First-principles data

## Co2ZrBSi (I4mm)
LDA (VWN) results
density of states within about 0.2 eV of the Fermi level: 0.538 states/eV per atom

## CuAg2 (P4/nmm)
r2SCAN meta-GGA results
density of states within about 0.2 eV of the Fermi level: 0.268 states/eV per atom

## NiVSi (C2/m)
r²SCAN+rVV10 results
density of states within about 0.2 eV of the Fermi level: 0.690 states/eV per atom

## LaRuC2 (Amm2)
r2SCAN meta-GGA results
density of states within about 0.2 eV of the Fermi level: 0.384 states/eV per atom
mean Fermi velocity: 3.969 10⁵ m/s
Drude plasma energy (mean over directions): 3.508 eV
resistivity times mean free path, ρλ (mean over directions): 18.67 10⁻¹⁶ Ω m²

## DyRuAsO (P4/nmm), on the lattice of LaRuAsO
GGA-PBEsol results
density of states within about 0.2 eV of the Fermi level: 2.128 states/eV per atom
spin polarisation near the Fermi level: -84.20 %
largest spin moment on one atom: 4.699 μB
experiment: unstrained DyRuAsO (Pmmn): ordered moment 7.6 μB (polycrystal, for Dy, 1.5 K, neutron powder diffraction)

## Rh2CuSi (Fm-3m)
r²SCAN+SOC results
density of states within about 0.2 eV of the Fermi level: 0.361 states/eV per atom
mean Fermi velocity: 5.531 10⁵ m/s

## delta-Ni2Al3
r²SCAN+rVV10 results
density of states within about 0.2 eV of the Fermi level: 0.238 states/eV per atom

## SnSi3Ge4 (P3m1)
BEEF-vdW results
density of states within about 0.2 eV of the Fermi level: 0.098 states/eV per atom